DFT results

Compound	Space group	Case	Theory	Remark	Result	experiment
PrGaO3 (praseodymium gallate)	Pm-3m, #221	-	DFT (PBEsol)	-	D(E) averaged from about 0.2 eV below to about 0.2 eV above EF 1.800 states/eV per atom; spin polarisation in the vicinity of the Fermi level 100 %; largest local magnetic moment (spin contribution) 1.911 μ_B	-
SrIrNi	Imma	-1.6% uniaxial strain along [100]	DFT (PBEsol)	-	atomic volume 17.3 Å3/atom	-
C13H11Br2N2Sb	Cm, #8	-	HSE06 hybrid DFT	-	theoretical minimum direct energy gap 3.003 eV	-
C34H20F4O2	P-1, #2	at 1.5 GPa	r2SCAN+D3(BJ)	doubtful	directionally averaged hole effective mass (harmonic mean) 1.520 mₑ	-
NbO2 (niobium dioxide)	Fm-3m, #225	-	PET-OMat-S (machine-learned potential)	-	atomic volume 10.7 Å3/atom	NbO2 (I41/a): volume 11.68 Å³/atom (diffraction)
Ti2V4Pd3	Fmm2, #42	+4.5% shear strain between [010] and [001]	r2SCAN meta-GGA	-	average distance from each atom to its closest neighbor 2.551 Å; distance from vanadium to the closest atom in its first coordination shell 2.462 Å; distance from V to its farthest first-shell neighbor 3.123 Å	-
GaBPAs	R3m, #160	+2.4% biaxial strain in the (0001) plane, other dimensions held	HSE06 hybrid DFT	without LO-TO splitting	ω_max(Γ) 718 cm-1	-
Zr2RuGe2	P4/mbm, #127	-	DFT (PBEsol)	-	atomic volume 17.1 Å3/atom	-